PBE run on ordered CoSi0.25Ge0.75 in R3, silicon-site gallium, on 1 of 4 sublattice sites finished: lattice constant a = 6.513 Å, lattice constant c = 7.963 Å, mean distance from the doped site to its 13 nearest neighbours = 2.671 Å, change in volume per atom = 0.789 %
PBE run on In in Im-3m finished: lattice constant a = 3.794 Å, density = 6.981 g/cm³, mean distance to the nearest neighbour = 3.286 Å, shortest distance between two atoms = 3.286 Å [lab value: In (I4/mmm): density = 7.286 g/cm³ (298 K)]
PBEsol run on MoP in P-6m2 finished: lattice constant a = 3.206 Å, lattice constant c = 3.170 Å, density = 7.470 g/cm³, mean distance to the nearest neighbour = 2.437 Å, shortest distance between two atoms = 2.437 Å [lab value: a = 3.223, c = 3.191 Å (WC type), density = 7.271 g/cm³ (X-ray)]
PBEsol run on Ir3Te4Se4 in P-1 finished: lattice constant a = 6.099 Å, lattice constant b = 6.147 Å, lattice constant c = 6.267 Å
PBEsol run on CdZn3S3Se in Pm, Bi substituting for Se, under +1% of biaxial strain in the (001) plane (on the ordered crystal's own axes), 1 in 4 finished: lattice constant a = 6.501 Å, lattice constant b = 3.942 Å, lattice constant c = 6.830 Å, mean distance from the doped site to its 4 nearest neighbours = 2.652 Å, change in volume per atom = 1.493 %
rev-vdW-DF2 run on CrSeTe in P3m1 finished: lattice constant a = 3.604 Å, lattice constant c = 6.039 Å, density = 6.322 g/cm³, mean distance to the nearest neighbour = 2.544 Å, mean spacing of the layers = 6.039 Å
PBE run on rock-salt HfC, hafnium-site manganese, on 1 of 16 sublattice sites finished: lattice constant a = 4.635 Å, mean distance from the doped site to its 6 nearest neighbours = 2.271 Å, change in volume per atom = -1.502 %
PBE+D3(BJ) run on alpha-HfNBr finished: lattice constant a = 3.561 Å, lattice constant b = 4.117 Å, lattice constant c = 8.638 Å [lab value: a = 3.561, b = 4.117, c = 8.644 Å (diffraction, on the paper's own axes)]